Calculated properties

DFT (r2SCAN) gives Pd6AuZn (C2/m) (remark: 68% if the elements aren't told apart) a share of the equilibrium shape on its main form of face of 35.2 %. HSE06 with spin-orbit coupling where it matters, averaged at 300 K, over all directions predicts that beryllium telluride (BeTe) (F-43m) has a mean hole mass in HSE06 of 0.38 mₑ. DFT (r2SCAN) predicts that CaZnAl3 (I4mm) has a magnetic moment of 0.00 μB per atom. r2SCAN+rVV10 gives B3LaO10Sr4 (Cm) a magnetic moment of 0.00 μB per atom. As measured, KS2Sm (R-3m) has a volume of 26.78 Å³/atom (293 K, diffraction). r2SCAN+rVV10 predicts that KS2Sm (R-3m) has a volume of 26.6 Å³ per atom. DFT (r2SCAN) predicts that Ba2CaO6Pt3 (Fmmm) has a volume of 16.1 Å³ per atom. r2SCAN+rVV10 gives BC2Sc2 (I4/mmm) a density of 3.52 g/cm³, an energy above competing phases of -21 meV/atom, a cohesive energy of 6.75 eV/atom and a states at Fermi level of 0.34 per eV per atom. a fit to the RPA's screening (on r2SCAN's bands) predicts that F8OSb2 (P2/c) has an inverse range of the screening of 1.38 Å⁻¹. DFT (r2SCAN) gives Ge10Y11 (I4/mmm) a bulk modulus of 78 GPa. r2SCAN+rVV10 predicts that the (1-10) surface of C2F5LaN4Sr3 (P1) has a surface energy of 0.62 J/m². DFT (LDA) predicts that Si2ThW (Pnma) has a density of 10.68 g/cm³ and a states at Fermi level of 0.51 per eV per atom. DFT (r2SCAN) predicts that FeCoSi (Pnma) has a magnetic moment of 1.14 μB per atom. DFT (r2SCAN) predicts that the (103) surface of lithium zinc arsenide (LiZnAs) (P4/nmm) has a surface energy of 0.47 J/m². DFT (r2SCAN) gives the (10-1) surface of O6Sr2TaTm (P21/c) a surface energy of 1.34 J/m². DFT (r2SCAN) predicts that the (101) surface of Al2MoZn (I4/mmm) has a work function of 4.64 eV. hybrid DFT (HSE06) predicts that B3O6Sc (Ibam) has a computed least direct gap of 5.86 eV. DFT (r2SCAN) gives the (110) surface of Ir4Tl9Y11 (Cmmm) a surface energy of 0.94 J/m². DFT (r2SCAN) gives SmPt2Zn3 (P6/mmm) a density of 11.74 g/cm³, an energy above competing phases of -4 meV/atom and a states at Fermi level of 0.40 per eV per atom. r2SCAN+rVV10 gives a neutral Zn vacancy in Cd4ZnTe5 (R3m) a change of the net moment by a vacancy of 0.00 μB. DFT (r2SCAN) predicts that Ag3AlMg (P4/mmm) has a magnetic moment of 0.00 μB per atom. r2SCAN+rVV10 predicts that Na2MnF8 (Pnma) has a volume of 10.6 Å³ per atom. DFT (r2SCAN) gives the (001) surface of K2Nb5O9 (P4/mmm) a surface energy of 0.95 J/m². In the lab, AlFeTb (MgZn2 type, P63/mmc) shows a saturation moment per atom of 2.15 μB. DFT (r2SCAN) predicts that AlFeTb (Amm2) (remark: 4f moments left out) has a largest atomic moment of 2.84 μB, a magnetisation of 0.15 T, a size of the spin polarisation at Fermi level of 4 % and a lead of parallel spins over the best other order of -11 meV per magnetic atom. r2SCAN+rVV10 predicts that BrH2Nd (R-3m) (remark: 4f moments left out) has a magnetic moment of 0.00 μB per atom.